Calculations on B1 zinc monoxide with HSE06 hybrid DFT yield a theoretical direct band gap of 3.912 eV. Experiment gives ZnO (wurtzite, P63mc) a band gap of 3.37 eV. Calculations on monoclinic SrP3 (C2/m) with HSE06 hybrid DFT yield a calculated density of 3.341 g/cc, a mean nearest-neighbor separation of 2.409 Å, a unit-cell edge length a of 11.39 Å, a b lattice parameter of 7.527 Å, a cell length c of 4.555 Å and a cell angle beta (conventional cell) of 113.3 °. Measurements on it find a = 9.199 Å (quoted crystal data, on the paper's own axes). With DFT-LDA, we obtain for rhombohedral AgRbBr2 (R-3m) an atomic volume of 28.0 Å^3/atom. Calculations on Ir (R-3m) with DFT (PBEsol) yield an atomic volume of 14.1 Å^3/atom. Measurements on Ir (Fm-3m) find a volume of 14.15 Å³/atom (diffraction). With DFT (PBEsol), we obtain for trigonal Al2Fe7 (P-3m1) (under 6 GPa) (remark: without LO-TO splitting) a highest-frequency Γ mode without LO–TO splitting of 388 cm-1. With DFT (PBEsol), we obtain for hexagonal BeLiP (P-6m2) a softest optical mode frequency at q = 0 (negative if unstable) of -314.0 cm-1. With r2SCAN meta-GGA, we obtain for PbCd2SeTe2 (Cm) a shortest Te nearest-neighbour distance of 2.840 Å and a longest Te bond length in the first coordination shell of 3.103 Å. Calculations on cubic dimagnesium silicide (Fm-3m) with r2SCAN0 yield a theoretical direct band gap of 3.559 eV. Experimentally, it has a smallest direct gap of 2.17 eV.